MACE-MPA-0 (machine-learned potential) gives ordered Ca4Mg0.5Zn2.5 (Amm2) a volume of 28.8 Å³ per atom.

r2SCAN+rVV10 gives Sn at the Fe position in TaFeBa2O6 (Fm-3m) (substituted fraction x = 1/4) (remark: not the ground state; doubtful: the run may have ended in a false, metastable or unconverged electronic or spin state) a calculated widest gap near the Fermi level of 1.221 eV and a calculated gap between filled and empty levels of 0.000 eV.

N12 predicts that a neutral Co-on-Fe antisite (site 1 of 3) in Fe14CoPt (Pm-3m) (32-atom cell) has a density of states within about 0.4 eV of the Fermi level of 0.770 states/eV per atom, a spin polarisation near the Fermi level of -20.84 %, a net spin moment of the cell of 74.43 μB and a largest spin moment on one atom of 2.600 μB.

HSE predicts that As at the Se position (site 2 of 3) in ordered BaSe1.5S0.5 (P1) (substituted fraction x = 1/18) has a substitution energy of 1.44 eV.

PBEsol+DMFT gives Li substituting for Co in TiCo (Pm-3m) (1 in 16) a largest lasting moment of a d shell in the paramagnet of 0.458 μB and a largest instantaneous moment of a d shell of 1.635 μB.

r2SCAN+D4 predicts that a neutral H interstitial defect in Au2Ca (Imma) (24 atoms per supercell) has a density of states within about 0.4 eV of the Fermi level of 0.310 states/eV per atom.

HSE gives a thin (001)-oriented layer of SnLa (~13 Å thick, outermost La replaced by Sr) a calculated band gap of 0.00 eV.

rev-vdW-DF2 predicts that LaSnSe (I4/mmm) has a density of states within about 0.4 eV of the Fermi level of 0.512 states/eV per atom.

GGA-PBEsol predicts that Ta at the Mo position in A15 Mo3Ge (substituted fraction x = 1/24) has a substitution energy of -0.32 eV.

SCAN+rVV10 gives a neutral H interstitial in Y3PtAu2In3 (P31m) (27-atom cell) a density of states within about 0.4 eV of the Fermi level of 0.404 states/eV per atom.

GAM predicts that the (10-10) surface of BaTaSe3 (P63/mmc) (12.3 Å film) (remark: doubtful: it includes the strain energy of another functional's geometry) has a surface energy of 0.17 J/m².

SCAN+rVV10 gives TiNbAl (P63/mmc) an energy of formation of -0.37 eV per atom.

LDA (VWN) gives IrRuO4(010) (Cmmm) (12.6 Å thick) a density of states within about 0.2 eV of the Fermi level of 0.570 states/eV per atom.

HSE predicts that LiCl2(100) (P-1) (7.0 Å thick) has an ionization potential of 8.25 eV.

In the lab, Al2Ge2O7 (C2/c) shows a volume of 11.39 Å³/atom (diffraction). MACE-MPA-0 (machine-learned potential) predicts that Al2Ge2O7 (Fd-3m) has a volume of 9.4 Å³ per atom.

WC predicts that the (0001) surface of Ca4Pt3 (R-3m) (7.9 Å film) (remark: doubtful: it includes the strain energy of another functional's geometry) has a surface energy of 0.57 J/m².

WC predicts that ReSi11N16 (P1) (remark: doubtful) has a calculated widest gap near the Fermi level of 1.595 eV.

GGA-PBEsol predicts that Pt2CoRh(11-20) (R-3m) (5.4 Å thick) has a work function of 5.13 eV.

GGA-PBEsol predicts that Pd substituting for Cu (site 1 of 2) in Cu (C2/m) (1 in 27) has a density of states within about 0.4 eV of the Fermi level of 0.283 states/eV per atom.

MACE-MPA-0 (machine-learned potential) gives the neutral U self-interstitial in rock-salt UAs (supercell of 32 atoms, under arsenic-rich conditions) a defect formation energy of 3.57 eV.

SOGGA predicts that La2ZnRhO6 (P21/c) has a density of states within about 0.4 eV of the Fermi level of 0.524 states/eV per atom, a spin polarisation near the Fermi level of -33.67 % and a largest spin moment on one atom of 0.554 μB.

DFT-LDA predicts that Pt substituting for Pb in rock-salt PbTe (Fm-3m) (1 in 16) (remark: doubtful) has a net spin moment of the cell of 0.478 μB and a largest spin moment on one atom of 0.105 μB.

SOGGA gives In3AlGaP5 (Pm) a volume of 23.0 Å³ per atom.

optB88-vdW predicts that a 2D sheet of PtHf2Se4Te2 (Cm) (2 layers thick) (remark: doubtful) has an ionization potential of 4.97 eV.

GGA-PBEsol predicts that a neutral Au-on-Mg antisite (site 1 of 2) in InAu12Mg3 (P4/mmm) (32 atoms per supercell) has a density of states within about 0.4 eV of the Fermi level of 0.318 states/eV per atom.

GGA-PBEsol gives Nb6CN2 (P-31m) an energy of formation of -0.91 eV per atom.

r²SCAN gives Al2Au4Sr3 (C2/m) a density of states within about 0.4 eV of the Fermi level of 0.514 states/eV per atom.

GGA-PBEsol gives the (111) surface of vacancy-ordered double perovskite Rb2ZrCl6 (Fm-3m) (17.5 Å film) an ionization potential of 6.89 eV.

HSE gives Sb at the Si position in TiZnSiO5 (Cc) (substituted fraction x = 1/4) a lattice constant a of 7.206 Å, a lattice constant b of 8.197 Å, a lattice constant c of 7.453 Å, a mean distance from the doped site to its 4 nearest neighbours of 1.938 Å and a change in volume per atom of 4.684 %.

BEEF-vdW gives FeMnLa3Sb3O14 (R-3m) (remark: doubtful: it includes the strain energy of another functional's geometry) an energy of mixing from La3Mn2Sb3O14 and La3Fe2Sb3O14 in the R-3m structure of 10.47 meV/atom.

r²SCAN predicts that SnV4C2Se(11-20) (P-6m2) (6.2 Å thick) has a work function of 4.27 eV.

AM05 predicts that the (100) surface of Ga2SbS4 (I4/m) (3.6 Å film) (remark: doubtful: it includes the strain energy of another functional's geometry) has a surface energy of 0.37 J/m².